DFT results

Q: What does DFT (r2SCAN) give for Ca8RhIn2 [C2/m]?
A: The electric field gradient V_zz at Rh is -5.51 ×10²¹ V/m², the Rh quadrupolar asymmetry parameter η_Q is 0.44, the electric field gradient V_zz at In is -7.29 ×10²¹ V/m², the In quadrupolar asymmetry parameter η_Q is 0.58, the size of the In NMR quadrupolar coupling C_Q is 136 MHz and the highest ν_NQR(In) is 22.1 MHz.

Task: estimate the DFT (r2SCAN) result for Ag₆Ga₅Al [C2/m].
Answer: resistivity–mean free path product along the worst axis 12.8 ×10⁻¹⁶ Ω m²

Task: estimate the DFT (r2SCAN) result for Ta2MnB2 [P4/mbm].
Answer: elastic stiffness constant C11 501 GPa, elastic stiffness constant C12 108 GPa, elastic stiffness constant C13 157 GPa, elastic stiffness constant C33 466 GPa, elastic stiffness constant C44 247 GPa and elastic stiffness constant C66 197 GPa

Task: estimate the r2SCAN+U+rVV10 result for CoWTeO₆ [P2₁2₁2].
Answer: shear elastic modulus 35.0 GPa, Young's modulus E 90.8 GPa, Poisson ratio 0.30, crystallographic density D_x 6.72 g/cm3, bulk modulus (K) 68.8 GPa and A_U 1.6

Q: What does r2SCAN+U give for Fe₂OF₃ [Imma]?
A: The elastic stiffness constant C44 is 20.9 GPa, the elastic stiffness constant C55 is 40.5 GPa and the elastic stiffness constant C66 is 60.0 GPa.

Task: estimate the DFT (r2SCAN) result for Sc₃PdGa₅ [P6̄2m].
Answer: Sc 3d orbital occupancy per atom 1.8, mean energy of the filled scandium 3d states measured from the Fermi level -2.02 eV, Pd 4d orbital occupancy per atom 9.2, mean energy of the filled palladium 4d states measured from the Fermi level -4.02 eV, Ga 4s orbital occupancy per atom 1.0 and mean energy of the filled gallium 4s states measured from the Fermi level -7.21 eV

Q: What does r2SCAN+rVV10 give for C₅H₅ClCuN₃O₂ [P2₁/c]?
A: The VB1–VB2 splitting is 0.00 eV.

Task: estimate the r2SCAN+U+rVV10 result for CoSb₂F₁₂ [P1̄].
Answer: conduction-band effective mass 6° off the ac-plane normal 0.72 m_e, conduction-band effective mass at 20° from the a axis 0.78 m_e and electron mass 12° off the [101] direction 0.81 m_e

Q: What does r2SCAN+U give for FeRhNbO6 [P42nm]?
A: The Fe 3d orbital occupancy per atom is 5.6, the mean energy of the filled iron 3d states measured from the valence band edge is -6.47 eV, the Rh 4d orbital occupancy per atom is 6.9, the mean energy of the filled rhodium 4d states measured from the valence band edge is -3.37 eV, the Nb 4d orbital occupancy per atom is 2.5 and the mean energy of the filled niobium 4d states measured from the valence band edge is -4.85 eV.

Task: estimate the r2SCAN+rVV10 result for Y₈Ge₃AsTe₄ [R3̄m] (remark: metallic, and in good metals electrons carry most of the heat).
Answer: K/μ 1.49, longitudinal wave velocity 4.76 km s⁻¹, S-wave velocity V_S 2.83 km s⁻¹, Debye-averaged speed of sound 3.14 km s⁻¹, Debye temperature T_D 310 K and minimal lattice thermal conductivity (k_min) 0.64 W m-1 K-1

Task: estimate the DFT (r2SCAN) result for Tl₃Cu₃V₂S₈ [C2].
Answer: nearest-neighbour bond length d(V–S) 2.15 Å, nearest-neighbour bond length d(Cu–S) 2.28 Å and nearest-neighbour bond length d(Tl–S) 3.06 Å

Task: estimate the DFT (r2SCAN) result for SrGaSn₂ [C2/c] (remark: elastically unstable).
Answer: elastic stiffness constant C44 -9.0 GPa, elastic stiffness constant C55 11.7 GPa, elastic stiffness constant C66 17.0 GPa, elastic stiffness constant C15 1.6 GPa, elastic stiffness constant C25 -0.1 GPa and elastic stiffness constant C35 -0.3 GPa

Task: estimate the hybrid DFT (HSE06) result for K₂NaGaO₃ [Cmme].
Answer: computed band gap 4.34 eV

Q: What does r2SCAN+rVV10 give for HoI₂Cl [C2/m]?
A: The density-of-states mass m_d* for holes is 1.2 m_e, the effective density of states in the valence band at room temperature is 3.3e+19 per cm³ and the VB1–VB2 splitting is 0.39 eV.

Task: estimate the DFT (r2SCAN) result for Mg3Ga6Al [Immm].
Answer: K_0 58 GPa

Q: What does DFT (r2SCAN) give for GaAsO₃ [Pcca]?
A: The electron effective mass is 0.54 m_e.

Task: estimate the DFT (r2SCAN) result for CoGaV3Se8 [R3m].
Answer: electron effective mass 39.00 m_e

Q: What does hybrid DFT (HSE06) give for C₂₈H₂₂N₄ [P1̄]?
A: The computed band gap is 2.59 eV.

Q: What does DFT (r2SCAN) give for K₂B₁₂F₁₂·2H₂O [P2₁/c]?
A: The K 3p orbital occupancy per atom is 6.0, the mean energy of the filled potassium 3p states measured from the valence band edge is -11.74 eV, the H 1s orbital occupancy per atom is 0.3, the mean energy of the filled hydrogen 1s states measured from the valence band edge is -7.20 eV, the B 2p orbital occupancy per atom is 1.8 and the mean energy of the filled boron 2p states measured from the valence band edge is -4.76 eV.

Q: What does r2SCAN+rVV10 shifted to the HSE06 gap give for C₂H₉NO₆P₂ [P1̄]?
A: The 589 nm refractive index for polarization 39° off the c-axis is 1.59, the refractive index at 589 nm in a direction 27° from the a axis is 1.61 and the real part of the refractive index at 589 nm with the electric field 46° off the b axis is 1.63.

Q: What does r2SCAN+rVV10 give for C32H24Cl2Cu2N4O6 [P-1]?
A: The nearest-neighbour bond length d(H–O) is 0.99 Å, the nearest-neighbour bond length d(H–C) is 1.08 Å, the nearest-neighbour bond length d(C–O) is 1.25 Å, the nearest-neighbour bond length d(N–C) is 1.32 Å, the minimum C–C interatomic distance is 1.36 Å and the nearest-neighbour bond length d(Cu–O) is 1.94 Å.

Task: estimate the DFT (r2SCAN) result for TiCoRuSi [F4̄3m].
Answer: absorption cross section per particle volume (C_abs/V) for a small sphere immersed in water, 400 to 700 nm 5.5 μm²/μm³ and absorption cross section per particle volume (C_abs/V) for a small sphere immersed in water, 700 to 1350 nm 3.1 μm²/μm³

Q: What does DFT (r2SCAN) give for Li₂NpSnSe₄ [P2/m]?
A: The cell volume per atom is 24.2 Å^3/atom.

Q: What does DFT (r2SCAN) give for norsethite BaMg(CO₃)₂ [R3̄c]?
A: The ΔH_f is -2.33 eV/atom.
When BaMg(CO3)2 (R-3c) is measured, the formation enthalpy is -2351 kJ/mol, or -2.437 eV/atom (298.15 K, temperature dependence of the solubility product).